{"compound": "molybdenum disilicide", "space_group": "I4/mmm", "system": "site-exchange disorder, long-range order parameter S = 0.90, with 1 fully ordered and 0 fully disordered", "method": "r²SCAN on PBEsol geometries", "remark": "run without spin, though such a defect may be magnetic", "rough share of the projected density of states at the Fermi level (on Mo) [%]": 79, "rough share of the projected density of states at the Fermi level (on Si) [%]": 21}
{"compound": "clean α-Al2O3(0001) slab", "system": "C atom (in CHO2; bonded to H and 2 O) of reacted HCOOH (split into CHO2 (on Al) and H (on O)), adsorbed at a surface density of 0.73 × 10¹⁴ per cm²", "method": "r²SCAN ΔSCF on r²SCAN+rVV10 geometries", "remark": "not checked against measurements; other products may be lower; less sure, as electrons probably drifted into a level that the hole pulls down", "core-level C 1s binding-energy shift (relative to C bonded to H and 2 O in gaseous HCOOH) [eV]": -2.25, "final-state (screening) part of the C 1s shift (relative to C bonded to H and 2 O in gaseous HCOOH) [eV]": -1.58}
{"compound": "gaseous W(CO)4(PH3)⁻", "system": "doublet, anion of: tetracarbonyl(phosphine)tungsten", "method": "ωB97X-D3(BJ)", "largest C-W-P angle [degrees]": 180}
{"compound": "am-InGaZnO4", "system": "Zn atom (bonded to 4 O; 2.51 Å from the defect) at interstitial H (charge +1; as a hydroxyl; nearest metals Zn at 2.3 Å, Zn at 2.4 Å, Zn at 2.5 Å, In at 2.5 Å and In at 2.7 Å)", "method": "HSE06 on r²SCAN geometries", "remark": "such values missed their lab check; a learned potential made the glass; the sign means little, as η is near 1", "quadrupole coupling C_Q of ⁶⁷Zn [MHz]": 16.2}
{"compound": "aqueous [Sn(C2O4)(OH)4]²⁻", "system": "octahedral, singlet, ligand bound by 2 carboxyl O; ligand, in any protonation state: oxalate", "method": "B3LYP-D4/C-PCM with 12 explicit outer waters", "mean bond length from Sn to the ligand's carboxyl O [Å]": 2.178, "mean bond length from Sn to hydroxide [Å]": 2.053, "number of hydrogen bonds donated to the outer waters": 4, "number of hydrogen bonds accepted from the outer waters": 9}
{"compound": "clean W(110)", "system": "reaction MoCl5 → MoCl4* + Cl* at a full inhibitor layer of pyridine (bound by pyridine → C5H4N* + ½ H2; 4.7 per nm²), 1.48 nm² supercell, gas pressure 10 Pa", "method": "transition-state theory on rev-vdW-DF2//r²SCAN+rVV10", "remark": "not checked against measurements; each molecule is taken to wait as the bound ion; from a constrained structure, not a true saddle; the adsorbed precursor is ionized, so this holds only at about one per cell; the inhibitors move aside, over an unknown barrier; the top may be a constrained point on the way into the layer; with estimated vibrations", "Arrhenius activation energy of the reaction from the adsorbed state (400 °C) [eV]": 1.01, "log10 of the rate constant of the reaction from the adsorbed state in s⁻¹ (400 °C)": 4.6, "log10 of the forward rate per site in s⁻¹, ignoring the reverse reaction (400 °C)": 3.8}
{"compound": "indium(III) phosphide", "system": "indium-site magnesium, defects of charge -1 at 1×10²⁰ cm⁻³, 300 K, single-mode relaxation time approximation, no scattering by free electrons or holes", "method": "PBEsol (partly with r²SCAN force constants) + T-matrix and Boltzmann transport", "remark": "the same calculation in r2SCAN missed its lab check on dopants that give free carriers; the defect's scattering is probably a little low; the change in the bonds probably reaches beyond the atoms calculated", "phonon frequency (below which 50% of the heat is carried) [THz]": 1.2, "phonon mean free path (below which 50% of the heat is carried) [nm]": 460}
{"compound": "am-Ga2O3", "system": "O atom (bonded to 3 Ga at 1.85 to 1.88 Å), defect-free quenched configuration #2", "method": "DFT-r2SCAN", "remark": "such values missed their lab check; a learned potential made the glass", "quadrupole coupling C_Q of ¹⁷O [MHz]": 5.57, "field-gradient asymmetry η": 0.14}
{"compound": "surface reaction CCHCHCHC_ads → CHCHCHC_ads + C_ads over Rh(111)", "method": "RPBE//rev-vdW-DF2", "remark": "not checked against measurements", "reaction energy (each species adsorbed separately) [eV]": 0.76}
{"compound": "[MoO3(C2H3O2)(C2H4O2)]⁻ anion in water", "system": "octahedral, singlet, ligand bound by 3 carboxyl O, protonated at carboxyl O; ligand, in any protonation state: acetate", "method": "B3LYP-D4/C-PCM with 12 explicit outer waters", "mean bond length from Mo to the ligand's carboxyl O [Å]": 2.305, "mean bond length from Mo to oxo [Å]": 1.738, "number of hydrogen bonds donated to the outer waters": 0.00, "number of hydrogen bonds accepted from the outer waters": 7}
{"compound": "aluminum nitride", "system": "aluminum-site iridium, most stable geometry for each charge state", "method": "DD-r²SCAN", "remark": "not checked against measurements", "relaxation volume (charge +1, Fermi level at the valence band top) [Å³]": 4.2, "relaxation volume (charge +1, Fermi level at the conduction band bottom) [Å³]": 11.2, "slope of the formation energy with tensile biaxial strain in the (001) plane (charge +1, Fermi level at the valence band top) [meV/%]": -87, "slope of the formation energy with tensile strain under uniaxial stress along [100] (charge +1, Fermi level at the valence band top, minimum over orientations) [meV/%]": -52, "slope of the formation energy with tensile strain under uniaxial stress along [100] (charge +1, Fermi level at the valence band top, maximum over orientations) [meV/%]": 12}
{"compound": "the reaction Ti(CH3)2Cp2* → Ti(CH2)(CH3)Cp2* + H* on Si-terminated C49-TiSi2(021) (axes a < c < b)", "method": "harmonic transition-state theory on rev-vdW-DF2", "remark": "this method missed its lab check on barriers", "log10 of the forward rate constant in s⁻¹ (200 °C)": 1.4, "log10 of the forward rate constant in s⁻¹ (300 °C)": 3.4, "log10 of the forward rate constant in s⁻¹ (400 °C)": 4.8, "log10 of the backward rate constant in s⁻¹ (300 °C, per site at unit coverages)": -1.5, "log10 of the reaction probability per collision from the gas (300 °C)": -4.3}
{"compound": "gas-phase dissociative ionization e⁻ + MoCpH(CO)3 → MoH(CO)3 + Cp⁺ + 2 e⁻", "method": "ωB97M-V//ωB97X-D3(BJ)", "remark": "not checked against measurements", "thermochemical threshold energy at 0 K [eV]": 13.35}
{"compound": "D023 hafnium trialuminide", "expt.": "formation enthalpy -148 kJ/mol (powder, 300 K, high-temperature direct drop calorimetry)", "method": "rev-vdW-DF2", "energy of formation [eV/atom]": -0.40}
{"compound": "clean Ir(111)", "system": "C atom (bonded to 2 O and C) of intact adsorbed EtCOOH, adsorbed at a surface density of 0.98 × 10¹⁴ per cm²", "method": "r²SCAN ΔSCF on r²SCAN+rVV10 geometries", "remark": "its lab check passed, but had no case like this", "core-level C 1s binding energy (from the Fermi level, calibrated to one measured line) [eV]": 287.62}
{"compound": "additional O atom in a-Ti42Si8N50", "system": "mean over cells, most stable site half filled in equilibrium with ideal triplet O2 gas", "method": "DFT-r2SCAN", "remark": "not checked against measurements; a learned potential made the glass", "log10 of the gas pressure in bar (25 °C)": -150.8, "log10 of the gas pressure in bar (100 °C)": -118.6, "log10 of the gas pressure in bar (400 °C)": -61.6}